| formula | space group | system | expt. | functional | result |
|---|---|---|---|---|---|
| TiPdSi2 | Pmmm | - | - | PBEsol | volumetric mass density 6.316 g/cm3; average distance from each atom to its closest neighbor 2.619 Å; lattice parameter along the a axis 3.496 Å; unit cell dimension b 3.902 Å; c lattice constant 4.057 Å; ⟨d_NN⟩ (Pd site, 12-fold coordination) 2.704 Å |
| Li4YTaO6 | C2 | ε_[100] = +1.6%, uniaxial | - | PBEsol | atomic volume 10.2 Å^3/atom |
| HfWCN | P3m1 | - | - | PBE | N(E) within ~0.2 eV of E_F 0.385 states/eV per atom; ⟨v_F⟩ 3.521 10⁵ m/s; direction-averaged ω_p 3.590 eV; ħω_p,ab 4.293 eV; intraband plasma frequency ω_p (E ∥ c) 1.343 eV; direction-averaged ρλ 15.64 10⁻¹⁶ Ω m² |
| LiInHf2O6 | Pmm2 | under 6 GPa pressure | - | HSE06@PBE | calculated minimum vertical band gap 4.003 eV |
| AgNi2Sn | F-43m | - | - | SCAN | N(E) within ~0.2 eV of E_F 0.568 states/eV per atom; ⟨v_F⟩ 6.216 10⁵ m/s |
| MgZnO2 | Cm | - | - | MACE-MPA-0+D3(BJ) (machine-learned potential) | incompressibility 133 GPa |
| Ba2ZrSnO6 | P4/mmm | - | - | SevenNet-l3i5+D3(BJ) (machine-learned potential) | shear modulus (VRH average) 93.07 GPa; Hill-averaged Young's modulus 231.6 GPa; elastic constant C11 289.4 GPa; elastic constant C12 78.12 GPa; elastic constant C13 82.37 GPa; elastic constant C33 293.6 GPa |
| Nb2AlC MAX phase | P63/mmc | - | band gap 0 eV (MAX phase, a metal, no gap) | LDA (VWN) | calculated E_g 0.00 eV |
| InSi2TaO8 | I-4m2 | - | - | SevenNet-0 (machine-learned potential) | lowest zone-center optical phonon frequency (negative if imaginary) 123.3 cm⁻¹ |
| Nb2S3Se | - | isolated sheet | - | revPBE | N(E) within ~0.2 eV of E_F 0.825 states/eV per atom |
| Mg2SSe | P3m1 | - | - | PET-MAD-S 1.6 (machine-learned potential) | lowest zone-center optical phonon frequency (negative if imaginary) 75.71 cm⁻¹ |
| alpha-Si3N4 | P31c | -2% biaxial strain in the (0001) plane | unstrained Si3N4 (P31c): volume 10.49 Å³/atom (diffraction) | GFN1-xTB (tight binding) | atomic volume 11.1 Å^3/atom |